First-principles data

Task: estimate the PBEsol on HSE06 bands with spin–orbit coupling result for wurtzite indium nitride (#186).
Answer: μ_h,ab (300 K) 55.94 cm²/(V s), out-of-plane (c-axis) hole mobility at room temperature 41.37 cm²/(V s), μ_h (strain-plane average, 300 K) 55.94 cm²/(V s) and hole mobility μ_⊥ at room temperature (perpendicular to the strain plane) 41.37 cm²/(V s)
Experimentally, it has a hole mobility of 30 cm²/(V s) (wurtzite, 300 K).

Task: estimate the PET-OMAD-S (machine-learned potential) result for TlGaPAs (R3m).
Answer: mean atomic volume 24.9 A^3/atom

Q: What does LDA give for InB2N2P (P3m1)?
A: The hole effective mass (harmonic mean over directions) is 0.351 m₀.

Task: estimate the LDA result for KHgAs (#194).
Answer: mean atomic volume 27.6 A^3/atom
In experiments on it, the volume is 29.24 Å³/atom (diffraction).

Task: estimate the GGA-PBEsol result for rock-salt MgSe (Fm-3m) (at 3 GPa).
Answer: compression modulus 77 GPa
Experiment gives MgSe (Fm-3m) a bulk modulus of 62.8 GPa (powder, energy-dispersive X-ray diffraction under pressure).

Q: What does SevenNet-0 (machine-learned potential) give for W3Nb2 (#139)?
A: The elastic stiffness constant C11 is 284.4 GPa, the elastic stiffness constant C12 is 234.8 GPa, the elastic stiffness constant C13 is 211.9 GPa, the elastic stiffness constant C33 is 293.4 GPa and the elastic stiffness constant C44 is -16.36 GPa.

Task: estimate the GGA-PBEsol result for NiCuAl (P3m1).
Answer: bulk resistivity at room temperature 7.8 uOhm cm

Task: estimate the GFN1-xTB (tight binding) result for zincblende beryllium selenide (#216) (at a pressure of 6 GPa).
Answer: mean atomic volume 16.0 A^3/atom

Q: What does PET-OMAD-S (machine-learned potential) give for zincblende zinc sulfide (at a pressure of 7.5 GPa)?
A: The longitudinal wave velocity of the polycrystalline aggregate is 5.752 km s⁻¹, the isotropic aggregate V_S is 2.623 km s⁻¹ and the Debye temperature from elastic constants is 337.7 K.
When ZnS (F-43m) at ambient pressure is measured, the longitudinal speed of sound is 5.4 km/s (from the elastic moduli and density). When ZnS (sphalerite, F-43m) at ambient pressure is measured, the transverse speed of sound is 2.56 km/s. When ZnS (zincblende, F-43m) at ambient pressure is measured, the Debye temperature is 315 K.

Task: estimate the r²SCAN result for ZnCu (Pmma).
Answer: theoretical E_g 0.00 eV
In experiments on ZnCu (Pm-3m), the band gap is 0 eV (metallic, no gap).

Q: What does SCAN give for cubic barium fluoride?
A: The mean atomic volume is 19.6 A^3/atom.
As measured, it has a volume of 19.86 Å³/atom (diffraction).

Q: What does PET-OMAD-S (machine-learned potential) give for InGa2P3 (#119)?
A: The Voigt–Reuss–Hill shear modulus is 36.56 GPa, the VRH-averaged elastic modulus E is 93.87 GPa, the elastic stiffness constant C11 is 129.3 GPa, the elastic stiffness constant C12 is 31.24 GPa, the elastic stiffness constant C13 is 56.18 GPa and the elastic stiffness constant C33 is 105.9 GPa.

Q: What does GGA-PBEsol give for PdTe2 (P-3m1) (at 1 GPa) (remark: without LO-TO splitting)?
A: The highest-frequency Γ mode without LO–TO splitting is 187 cm⁻¹.

Q: What does GGA-PBEsol give for HfWC (#156) (remark: doubtful)?
A: The bulk resistivity at room temperature is 90.1 uOhm cm.

Task: estimate the GGA-PBE result for fluorite-type PtGa2.
Answer: mean atomic volume 18.2 A^3/atom
Measurements on it find a volume of 17.21 Å³/atom (diffraction).

Q: What does GGA-PBEsol give for YGaN2 (P3m1) (-2.25% biaxial strain in the (11-20) plane)?
A: The Voigt–Reuss–Hill shear modulus is 35.73 GPa, the VRH-averaged elastic modulus E is 98.63 GPa, the E_strain is 8.292 meV atom⁻¹, the avg. in-plane stress (+ = tension) is -3.652 GPa and the Hill-averaged Poisson ratio is 0.380.

Task: estimate the GGA-PBEsol result for rocksalt cesium fluoride (#225).
Answer: cell length a 5.944 Å, calculated density 4.804 g cm⁻³ and average distance from each atom to its closest neighbor 2.972 Å
When it is measured, a = 6.01 Å (rock-salt, 298 K) and the density is 4.627 g/cm³ (NaCl structure).

Q: What does PBEsol on HSE06 bands with spin–orbit coupling give for Al2PAs (#115) ((001) biaxial strain, ε = +1%)?
A: The electron mobility (directional average, 300 K) is 624.7 cm²/(V s), the mean electron mobility in the plane of strain at room temperature is 516.7 cm²/(V s), the electron mobility μ_e normal to the strain plane at room temperature is 840.7 cm²/(V s) and the μ_h (300 K, directional average) is 153.0 cm²/(V s).

Q: What does GGA-PBEsol give for rock-salt MgS (Fm-3m) (remark: without LO-TO splitting)?
A: The highest-frequency Γ mode without LO–TO splitting is 244 cm⁻¹.
In experiments on it, the highest zone-centre phonon is 240 cm⁻¹ (infrared spectroscopy).

Task: estimate the r²SCAN result for TaNb2 (#227) (cell parameters taken from TaV2) (remark: without LO-TO splitting).
Answer: highest-frequency Γ mode without LO–TO splitting 479 cm⁻¹

Task: estimate the GGA-PBEsol result for HfSiC2 (#115).
Answer: mean atomic volume 12.9 A^3/atom

Q: What does GGA-PBEsol give for 3R-calcium disilicide (at a pressure of 2 GPa)?
A: The D(E) averaged from about 0.2 eV below to about 0.2 eV above E_F is 0.253 states/eV per atom, the Fermi-surface average of v_F is 4.085 10⁵ m/s, the directionally averaged bare plasma frequency is 2.471 eV, the c-axis Drude plasma frequency is 2.957 eV, the orientation-averaged ρλ product is 36.90 10⁻¹⁶ Ω m² and the basal-plane ρλ is 38.44 10⁻¹⁶ Ω m².

Task: estimate the WC result for KNa3O2 (Pn-3m).
Answer: compression modulus 42 GPa

Task: estimate the PET-OMAD-S (machine-learned potential) result for NaLi3Br4 (#221).
Answer: compression modulus 28 GPa